| crystal | space group | case | functional | remark | result | lab value |
|---|---|---|---|---|---|---|
| ordered Sc0.5In0.25Ga0.25N | R-3m | neutral vacancy on the N sublattice (V_N) (next to 3 Ga and 3 Sc), 32-atom cell, μi = μi(pure element) | LDA | doubtful: it includes the strain energy of another functional's geometry | E_form 3.70 eV | - |
| ZnGeCl6 | C2 | - | HSE06@PBE | - | calculated energy gap 3.84 eV | - |
| HfSSe | P-3m1 | - | r2SCAN+D3(BJ) | - | calculated widest DOS gap near the Fermi level EF 1.055 eV; calculated HOMO-LUMO gap 1.055 eV | - |
| zinc-blende AlP | F-43m | (110) surface, 13.6 Å film | HSE06@PBE | - | ionization potential 6.18 eV | - |
| α-GeTe | R3m | (11-20) surface, 12.7 Å film | PBE | - | EA 4.10 eV | GeTe (R3m): electron affinity = 4.2 eV (2e+20 carriers per cm³, from Al-Al2O3-GeTe junction, tunnelling) |
| MgTe (magnesium telluride) | P6_3mc | (10-10) facet, 7.9 Å thick film | HSE06@PBE | - | calculated energy gap 2.84 eV | bulk MgTe (zincblende, F-43m): band gap = 3.4 eV (direct, low temperature) |
| orthorhombic OsB2 | Pmmn | (100) surface, 4.3 Å film | PBE | doubtful: it includes the strain energy of another functional's geometry | γ_surf 2.74 J/m^2 | - |
| hexagonal Mn5Si3 | P63/mcm | Co substituting for Mn (8-fold site), 5% Co | PBE | - | D(E) averaged from about 0.4 eV below to about 0.4 eV above EF 0.909 states/eV per atom; spin polarization near EF -7.77 %; total magnetic moment per cell 44.73 μ_B; largest local magnetic moment (spin contribution) 2.769 μ_B | - |
| beta-GaCuO2 | - | (100) facet, 13.3 Å thick film | PBEsol | - | ionization potential 5.02 eV | - |
| Be2CsBO3F2 | R32 | - | HSE06@PBE | - | calculated widest DOS gap near the Fermi level EF 7.650 eV; calculated HOMO-LUMO gap 7.650 eV | optical gap = 8.23 eV (UV absorption edge) |
| Ni-Pt compound NiPt | R-3m | Pt-site Fe (Fe_Pt), substituted fraction x = 1/16 | LDA | - | D(E) averaged from about 0.4 eV below to about 0.4 eV above EF 1.392 states/eV per atom; spin polarization near EF -40.77 %; total magnetic moment per cell 16.74 μ_B; largest local magnetic moment (spin contribution) 2.615 μ_B | - |
| chalcopyrite InCuS2 | I-42d | - | PBE | doubtful: the gap is so narrow that the bands may be crossed or inverted | calculated Eg (direct) 0.061 eV | band gap = 1.54 eV (chalcopyrite) |